First-principles data

According to r2SCAN+rVV10, orthorhombic Cs2HgCl4 (Ama2, #40) has a crystal density of 4.02 g/cm3, a decomposition energy ΔEd (compound minus competing phases) of 40 meV/atom and a cohesion energy of 2.78 eV atom⁻¹.
According to DFT (r2SCAN), tetragonal HoAgF4 (I4_1/amd, #141) has a ΔHf of -3.4 eV atom⁻¹.
According to DFT (r2SCAN), tetragonal Ca2MnNiSi2 (P4/nmm, #129) has a volume per atom of 20 Å³/atom.
At the DFT (r2SCAN) level, rhombohedral GdTi3Te6 (R-3, #148) shows a ΔHf of -1.0 eV atom⁻¹.
According to PBEsol+DMFT at 600 K, paramagnetic, Ba2FeTaO6 (Cmmm) (double counting: following, kelvin: 600) has an energy gap from paramagnetic DMFT of 1.3 eV, a maximum single-axis long-lived local moment of the paramagnetic phase from DMFT of 4.7 Bohr magnetons and a maximum root-mean-square z component of the instantaneous local moment in DMFT of 4.72 Bohr magnetons.
According to DFT (r2SCAN), Li4GeS4 (I-42m) has a volume per atom of 20 Å³/atom. In the lab, Li4GeS4 (Pnma) shows a volume of 18.59 Å³/atom (diffraction).
According to r2SCAN+U, triclinic CaFe2O4 (P-1, #2) has a total magnetic moment per atom of 0.0 μB/atom.
According to DFT (r2SCAN), monoclinic Zr8N5 (Pm, #6) has a crystal density of 6.86 g/cm3, a decomposition energy ΔEd (compound minus competing phases) of 29 meV/atom, a cohesion energy of 6.87 eV atom⁻¹ and an electronic density of states at the Fermi level N(EF) of 0.30 per eV per atom.
According to hybrid DFT (HSE06), CaNH (Pnma) has a calculated band gap Eg of 3.2 eV.
At the r2SCAN+U+rVV10 level, monoclinic NaMnVBr6 (C2, #5) (remark: the magnetic order is undecided) shows a total magnetic moment per atom of 0.8 μB/atom.
According to DFT (r2SCAN), CaPt2B (P6222) has a compression modulus of 145 GPa.
At the hybrid DFT (HSE06) level, Ba(XeF2)5(AsF6)2 (Fmmm) shows a total magnetic moment per atom of 0.0 μB/atom.
According to DFT (r2SCAN), hexagonal LiMgN2 (P6_3/mmc, #194) has a crystal density of 2.79 g/cm3, a decomposition energy ΔEd (compound minus competing phases) of 165 meV/atom, a cohesion energy of 3.64 eV atom⁻¹ and an electronic density of states at the Fermi level N(EF) of 0.37 per eV per atom.
According to r2SCAN+rVV10, orthorhombic TlAs (P2_12_12_1, #19) has a ΔHf of 0.0 eV atom⁻¹.
At the r2SCAN+rVV10 level, LiAuTe4 (P2/c) shows a volume per atom of 29 Å³/atom.
According to DFT (r2SCAN), hexagonal Dy(OH)3 (P6_3/m, #176) has a crystal density of 4.06 g/cm3 and a decomposition energy ΔEd (compound minus competing phases) of 114 meV/atom. As measured, Dy(OH)3 (hexagonal, P63/m) has a density of 5780 kg/m³.
According to DFT (r2SCAN), cubic Fe3CuN (Pm-3m, #221) has a max. atomic moment of 2.51 Bohr magnetons, a magnetisation μ0M of 1.72 T, a magnitude of the spin polarisation P at the Fermi energy of 74 % and an energy change from FM to the most stable non-FM ordering of 21.4 meV per magnetic atom. When Fe3CuN (antiperovskite, Pm-3m) is measured, the saturation magnetisation is 0.504 T (300 K, 80 nm thick polycrystalline film; value depends on thickness).
According to hybrid DFT (HSE06), monoclinic MgBe2H6 (C2/m, #12) has a calculated smallest direct band-gap energy Eg,dir of 3.41 eV, a crystal density of 1.08 g/cm3 and a decomposition energy ΔEd (compound minus competing phases) of 55 meV/atom.
At the DFT (r2SCAN) level, monoclinic Cs2Al4O7 (C2/m, #12) shows a volume per atom of 16 Å³/atom.
According to DFT (r2SCAN), tetragonal ScNbO4 (I4_1/a, #88) (nonmagnetic calculation) has a calculated band gap Eg of 3.8 eV. When ScNbO4 (P2/c) is measured, the optical gap is 4.8 eV (from a fit with excitons, not a Tauc plot, at room temperature, by diffuse reflectance, on a powder).
At the HSEsol level, Mg4TeSe3 (I-42m) shows a ΔHf of -1.3 eV atom⁻¹.
According to PBEsol+DMFT at 600 K with a fixed double counting, paramagnetic, tetragonal Fe4CuAl8 (I4/mmm, #139) (double counting: fixed, kelvin: 600) has an energy gap from paramagnetic DMFT of 0.0 eV, a DMFT quasiparticle mass enhancement m*/mb of 1.3, a γ_DMFT per f.u. of 7.5 mJ/(mol K²), a maximum single-axis long-lived local moment of the paramagnetic phase from DMFT of 0.1 Bohr magnetons and a maximum root-mean-square z component of the instantaneous local moment in DMFT of 1.60 Bohr magnetons.
At the r2SCAN+rVV10 level, monoclinic Bi2O2S (C2/m, #12) shows a crystal density of 9.13 g/cm3, a decomposition energy ΔEd (compound minus competing phases) of -45 meV/atom and a cohesion energy of 3.89 eV atom⁻¹.
At the PBE0 level, cubic KAsF6 (F-43m, #216) shows a total magnetic moment per atom of 0.0 μB/atom.